When Cr2Co3Sn2 (space group R3m) (+2% biaxial strain in the (0001) plane) is calculated with v2-sregTM, the density of states within about 0.2 eV of the Fermi energy is 0.955 states/eV per atom, the spin polarisation in the vicinity of the Fermi level is 80.66 % and the largest on-site spin moment is 2.551 Bohr magnetons. When CdGa3 (space group Cmmm) ([010] axis strained by +2%, remaining dimensions unchanged) is calculated with BEEF-vdW, the density of states within about 0.2 eV of the Fermi energy is 0.418 states/eV per atom and the axial stress under uniaxial loading (tensile positive) is 1.257 GPa. When Mg2MnN3 (space group P-1) (under uniaxial strain of -3% in the [001] direction) is calculated with PBEsol, the maximum first-shell N–neighbour separation r_max is 1.813 Å and the average Poisson strain is 1.979 %. When GdGa2 (space group P6/mmm) (+2% uniaxial strain along [1-100]) is calculated with PBEsol, the density of states within about 0.2 eV of the Fermi energy is 0.523 states/eV per atom, the average v_F is 4.936 10⁵ m/s, the spin polarisation in the vicinity of the Fermi level is -22.79 %, the largest on-site spin moment is 6.846 Bohr magnetons, the energy relative to the unstrained structure is 3.878 meV per atom and the axial stress under uniaxial loading (tensile positive) is 2.944 GPa. We ran PBEsol on CaO6SeSn (space group P312) and found that its B_0 is 108 GPa. When C10H10O4S2 (space group P-1) is calculated with r2SCAN+D3(BJ), the ΔH_f is -0.4 eV per atom. We ran HSE06+D3(BJ) on C6H9N3S2 (space group P21) (biaxial ε_∥ = +1.2%, (001) plane) and found that its calculated energy gap is 2.9 eV. When C3Zn2Zr5 (space group R-3m) is calculated with PET-MAD-S 1.6 (machine-learned potential), the B_0 is 125 GPa. We ran PET-OMAD-S (machine-learned potential) on AlInSb2 (space group R3m) and found that its minimum optical phonon frequency ω_min at the Γ point (imaginary modes negative) is 44.79 cm-1. When F2H18N2PdSn6 (space group C2/m) (pressure: 3 GPa) is calculated with r2SCAN+rVV10, the lattice parameter a is 10.55 Å, the cell length b is 7.952 Å, the c is 9.938 Å, the crystal density is 4.308 g/cm³, the mean nearest-neighbor separation is 1.590 Å and the d_min(Sn–first shell) is 1.699 Å. When Ag2ZnGeSe4 (space group Pmn21) is calculated with HSE06, the crystal density is 5.532 g/cm³, the mean nearest-neighbor separation is 2.445 Å, the lattice parameter a is 7.929 Å, the cell length b is 7.411 Å, the c is 6.841 Å and the average distance from the Ag site to its 4 nearest neighbors is 2.660 Å. We ran MACE-MPA-0 (machine-learned potential) on Co3PdPt (space group Imm2) (remark: without LO-TO splitting) and found that its highest-frequency Γ mode without LO–TO splitting is 228 cm-1. We ran HSE06 on CuY (space group Cmcm) and found that its atomic volume is 22 Å^3/atom. When BiIn2Se (space group Imma) is calculated with PBEsol, the B_0 is 53 GPa. We ran PBEsol on PtCoAl (space group P-62m) and found that its ΔH_f is -0.4 eV per atom. We ran LDA on TaIrCo4 (space group F-43m) and found that its magnetic moment is 0.6 μB per atom. We ran PBEsol+SOC on ErPt2Zn3 (space group P6/mmm) and found that its magnetic moment is 0.4 μB per atom. When Nb3Mn5Co3Zn (space group P3m1) is calculated with PET-OMat-S (machine-learned potential), the atomic volume is 13 Å^3/atom. We ran PBEsol on In5Ru6Sn (space group Cmmm) (biaxial ε_∥ = -2%, (001) plane) and found that its atomic volume is 16 Å^3/atom. When Cl2Cs2F4Hf (space group C2/m) is calculated with TM (remark: doubtful: it relaxed to a cell whose proportions differ from the given one's by over 8%), the conduction-band effective mass is 1.86 m₀. When Nb (space group Im-3m) (-3% uniaxial strain along [001], other dimensions held) is calculated with r2SCAN, the density of states within about 0.2 eV of the Fermi energy is 1.442 states/eV per atom, the average v_F is 5.831 10⁵ m/s, the energy relative to the unstrained structure is 12.97 meV per atom and the axial stress under uniaxial loading (tensile positive) is -8.145 GPa. In experiments on Pd3Pb (Pm-3m), the volume is 16.16 Å³/atom (diffraction). We ran PBEsol on Pd3Pb (space group Pm-3m) and found that its atomic volume is 16 Å^3/atom. We ran PBEsol on TaPd3Rh5 (space group Imm2) and found that its density of states within about 0.2 eV of the Fermi energy is 1.058 states/eV per atom. Experiment gives Bi2O6Sr (P-31m) at ambient pressure an optical gap of 2.0 eV (diffuse reflectance). When Bi2O6Sr (space group P-31m) (pressure: 7.5 GPa) is calculated with PBEsol, the calculated energy gap is 1.4 eV.